beta-MgMoO4, +4.5% uniaxial strain along [100]; vdW-DF3-opt1; calculated E_g (direct) 3.785 eV [experimental value: MgMoO4 (C2/m): optical gap 4.97 eV (the energy at which the edge's Urbach tails converge, from 100 to 500 K, by optical absorption, on a single crystal)]